First-principles data

With PBE, we obtain for monoclinic GeSi3O8 (space group C2/m) a computed bandgap energy of 3.9 eV.

With LDA, we obtain for B6N5As (space group R32) a computed bandgap energy of 1.4 eV.

Calculations on 2H-tungsten(IV) telluride (space group P63/mmc) (ε_biax = +1.5% in the (0001) plane, all other strains zero) with rev-vdW-DF2 yield a computed bandgap energy of 0.8 eV. Experiment gives WTe2 (1T' monolayer, Pmn21) a band gap of 0.06 eV (monolayer, film, doped, ARPES).

Calculations on SnSi3C2Ge2 (space group Pmm2) (-1.5% uniaxial strain along [010]) with PBE yield a computed bandgap energy of 0.0 eV.

With PBE0@PBE, we obtain for orthorhombic Na2CdSe2 (space group Ibam) (same cell size and shape as Na2ZnSe2) a computed bandgap energy of 3.0 eV.

With HSE06@PBE, we obtain for orthorhombic SnSi3O8 (space group Cmmm) a computed bandgap energy of 5.0 eV.

With HSE06+D3(BJ), we obtain for AgAu2N (space group P4/mmm) (-0.5% biaxial strain in the (001) plane) a computed bandgap energy of 0.6 eV.

With r2SCAN, we obtain for tetragonal LuPb2AsS6 (space group P4/mmm) a computed bandgap energy of 0.0 eV.

With PBEsol, we obtain for MnP-type iron(III) phosphide ((001) plane strained biaxially by +4.5%) a computed bandgap energy of 0.0 eV.

With PBE0, we obtain for NaCl-type caesium chloride a computed bandgap energy of 6.9 eV. As measured, CsCl (Pm-3m) has a band gap of 8.2 eV.

Calculations on Sn2GeSiO8 (space group P2/m) (-1% biaxial strain in the (001) plane) with PBE+D3(BJ) yield a computed bandgap energy of 1.6 eV.

Calculations on an ultrathin sheet of Mo2SSe3 (+4% uniaxial strain along the shortest lattice vector, other dimensions fixed) with RPBE yield a computed bandgap energy of 1.1 eV.

Calculations on tetragonal yttrium orthoniobate (YNbO4) (space group P-4m2) with PBE yield a computed bandgap energy of 1.7 eV. Experimentally, YNbO4 (C2/c) has an optical gap of 4.4 eV (luminescence excitation spectrum).

With LDA, we obtain for 2H-gallium monoarsenide (ε_biax = +3% in the (0001) plane, all other strains zero) a computed bandgap energy of 0.0 eV. Experimentally, GaAs (phase not stated) has a band gap of 1.42 eV (approximate, undoped).

Calculations on orthorhombic GaB3N2P2 (space group Imm2) with PBE+D3(BJ) yield a computed bandgap energy of 1.3 eV.

With HSE06@PBE, we obtain for monoclinic MgZn5O6 (space group Cm) (-3% strain applied along the [100] axis) a computed bandgap energy of 2.9 eV.

With HSE06, we obtain for trigonal W2Mo2S5Se3 (space group P3m1) ((0001) plane strained biaxially by +3.6%) a computed bandgap energy of 0.0 eV.

With GW (G0W0 from PBE), we obtain for 2H-WSe2 (space group P63/mmc) (-4.5% uniaxial strain along [0001], other dimensions held) a computed bandgap energy of 1.0 eV. As measured, unstrained WSe2 (P63/mmc) has a band gap of 1.16 eV (single crystal, indirect, photocurrent spectroscopy).

With SCAN, we obtain for hexagonal ErGa2 (space group P6/mmm) ((10-10) plane strained biaxially by -0.5%) a computed bandgap energy of 0.0 eV.

Calculations on rhombohedral Ti6NbN7 (space group R-3m) (under 9 GPa pressure) with PBE yield a computed bandgap energy of 0.0 eV.

Calculations on rhombohedral Ge2BiSbTe5 (space group R3m) with HSE06 (remark: doubtful: the step to a band edge, which was taken from another method's bands, may not hold here) yield a computed bandgap energy of 0.4 eV.

With HSE06@PBE, we obtain for orthorhombic zinc germanium dinitride (space group Pna21) ((010) plane strained biaxially by -1.2%) a computed bandgap energy of 3.1 eV. In experiments on unstrained ZnGeN2 (Pna21), the band gap is 3.4 eV (photoluminescence).

With PBE, we obtain for CaGa4O7 (space group C2/c) (-3% uniaxial strain along [001]) a computed bandgap energy of 2.4 eV.

Calculations on NiS (space group P4/nmm) (at 2 GPa) with PBE yield a computed bandgap energy of 0.0 eV. Experiment gives NiS (hexagonal NiAs-type, low-temperature phase, P63/mmc) at ambient pressure a band gap of 0.15 eV (single crystal, optical reflectivity).